Simulation summary

monoclinic Sr$_{2}$CN$_{2}$I$_{2}$ (C2/m) by LDA -> calculated direct band gap 3.707 eV
cubic AlVO$_{4}$ (F$\bar{4}$3m), biaxially strained by -2% in the (001) plane by DD-RSH-CAM -> calculated direct band gap 8.489 eV
tetragonal ordered Cd$_{0.4}$Zn$_{0.6}$S$_{0.8}$Se$_{0.2}$ (I$\bar{4}$m2) by r2SCAN -> calculated direct band gap 1.762 eV
rhombohedral ordered Zr$_{0.75}$Ti$_{0.25}$S$_{2}$ (R$\bar{3}$m), pressurized to 4 GPa by r2SCAN+rVV10 -> calculated direct band gap 0.281 eV
cubic AlSb (F$\bar{4}$3m) by PBEsol+SOC -> calculated direct band gap 1.239 eV [experiment: smallest direct gap = 2.3 eV (300 K)]
monoclinic ordered CaSe$_{0.2}$S$_{0.6}$Te$_{0.2}$ (Cm) by WC -> calculated direct band gap 2.362 eV
CrCl3 (R-3c) by r2SCANh -> calculated direct band gap 2.782 eV, maximum spin magnetic moment on a single atom 2.824 μB [experiment: CrCl3 (monoclinic layered, C2/m): optical gap = 3.1 eV (optical transmission); CrCl3 (vacancy-ordered CdCl2 type): ordered moment = 3 μB (for Cr)]
chalcopyrite AgGaS2 (I-42d), +3% biaxial strain in the (110) plane by DD-r2SCANH -> calculated direct band gap 2.461 eV [experiment: unstrained AgGaS2 (chalcopyrite, I-42d): band gap = 2.55 eV]
trigonal SrCa$_{2}$N$_{2}$ (P$\bar{3}$m1) by HLE17 -> calculated direct band gap 2.470 eV
triclinic NaCuHgSiSSe$_{3}$ (P1) by TASK -> calculated direct band gap 0.960 eV
orthorhombic AlNbO$_{4}$ (P2$_{1}$2$_{1}$2) by r2SCAN -> calculated direct band gap 3.042 eV
hexagonal Na3Sb (P63/mmc), at 8 GPa by TPSSh -> calculated direct band gap 1.749 eV [experiment: Na3Sb (hexagonal, P63/mmc): band gap = 1.1 eV (n-type photocathode)]
tetragonal ScBiO$_{2}$I$_{2}$ (P4mm) by rVV10 -> calculated direct band gap 2.100 eV
trigonal RbNaPdC$_{2}$ (P3m1) by LDA -> calculated direct band gap 1.118 eV
InAl3P3As (Pmm2), +0.75% biaxial strain in the (001) plane by HISS -> calculated direct band gap 2.498 eV
hexagonal ZnWN$_{2}$ (P6$_{3}$/mmc), biaxially strained by -2.25% in the (10$\bar{1}$0) plane by LDA -> calculated direct band gap 1.698 eV